{"compound": "Pb3Au2Zn2P4", "space_group": "P-3m1", "method": "PET-OMat-S (machine-learned potential)", "G_Hill [GPa]": 23.94, "E_Hill [GPa]": 63.94, "C11 [GPa]": 106.5, "C12 [GPa]": 55.98, "C13 [GPa]": 47.85, "C33 [GPa]": 77.04}
{"compound": "monoclinic ZrPd2RuSi4", "space_group": "Pm, no. 6", "method": "MACE-MPA-0 (machine-learned potential)", "lowest optical phonon frequency at Γ (imaginary shown as negative) [cm⁻¹]": 75.81}
{"compound": "CoRuNi2", "space_group": "Pmm2", "system": "Pmm2 order", "method": "DFT (PBEsol)", "a [Å]": 2.541, "b [Å]": 7.549, "cell length c [Å]": 7.000, "D_calc [g/cm³]": 10.29, "average nearest-neighbor distance [Å]": 2.450}
{"compound": "C12H8AgN5O3", "space_group": "C2", "system": "at 3 GPa", "experimental value": "C12H8AgN5O3 (C2) at ambient pressure: volume 11.46 Å³/atom (293 K, diffraction)", "method": "r2SCAN+rVV10", "volume per atom [Å^3/atom]": 9.3}
{"compound": "A15 Nb3Si", "system": "biaxially strained by +1.2% in the (111) plane", "method": "r2SCAN meta-GGA", "average DOS within approximately ±0.2 eV of the Fermi level [states/eV per atom]": 1.283, "elastic strain energy [meV atom⁻¹]": 3.646, "mean in-plane stress σ∥ (positive = tensile) [GPa]": 3.090}
{"compound": "Mg3TaO4", "space_group": "Cmmm", "method": "DFT (PBEsol)", "volume per atom [Å^3/atom]": 9.8}
{"compound": "cubic Ta3Fe", "space_group": "Pm-3n, no. 223", "method": "HISS", "volume per atom [Å^3/atom]": 15.8}
{"compound": "hexagonal ordered Ta0.5Nb0.5C", "space_group": "P-6m2, no. 187", "system": "at p = 10 GPa", "method": "r2SCAN meta-GGA", "calculated band gap [eV]": 0.00}